First-principles data

pyrite-type manganese diselenide (Pa-3) by PBE+U => unit cell dimension a 6.533 Å [experiment: a = 6.42 Å (pyrite)]
Ti4O7 (P-1) by PBE+D3 => unit cell dimension a 5.578 Å, lattice parameter b 6.893 Å, unit-cell edge length c 7.115 Å, interaxial angle alpha 64.28 °, unit-cell angle β 71.30 °, unit cell angle ∠(a, b) 75.24 ° [experiment: a = 5.593 Å (X-ray diffraction, on the paper's own axes)]
zinc-blende boron antimonide by r²SCAN, corrected for spin-orbit coupling => calculated smallest direct gap 2.62 eV
fluorite CdF2 (Fm-3m) by B3LYP => bulk modulus B 100 GPa [experiment: bulk modulus = 105.4 GPa (adiabatic)]
triclinic Cs₂In₂(Te₄O₁₀)(TeO₃)₂ (P-1) by r2SCAN meta-GGA => formation enthalpy -1.40 eV atom⁻¹
monoclinic K₂EuSiSe₅ (P2₁/c) by r2SCAN meta-GGA => average volume per atom 28.5 A^3/atom [experiment: volume = 28.44 Å³/atom (171 K, diffraction)]
Y3Fe5O12 (Ia-3d) by revPBE+D3 (remark: of the electrons alone, at long wavelengths) => optical index n 3.01, birefringence Δn 0.000 [experiment: refractive index = 2.22 (single crystal, at 1153 nm)]
alpha-manganese sulfide by PBE+D3 (remark: D3 may have made this false) => unit cell dimension a 5.040 Å [experiment: a = 5.223 Å (rock salt, 298 K, X-ray diffraction)]
cubic europium titanate by r²SCANh => calculated bandgap energy 0.21 eV
huntite-type YAB by r²SCANh => aggregate shear modulus 93.4 GPa, polycrystalline elastic modulus E 244 GPa, isotropic Poisson's ratio 0.306, C11 426 GPa, C12 218 GPa, C13 101 GPa [experiment: C11 = 404.7 GPa (295 K, ultrasonic pulse-echo), C12 = 211.4 GPa (295 K, ultrasonic pulse-echo), C13 = 97.5 GPa (295 K, ultrasonic pulse-echo)]
cubic lithium iodide (Fm-3m) by r2SCAN meta-GGA => high-frequency dielectric constant 3.81 [experiment: electronic permittivity = 3.8 (tabulated)]
monoclinic zirconium trisulfide (P2₁/m) by r²SCAN+rVV10 => average volume per atom 20.9 A^3/atom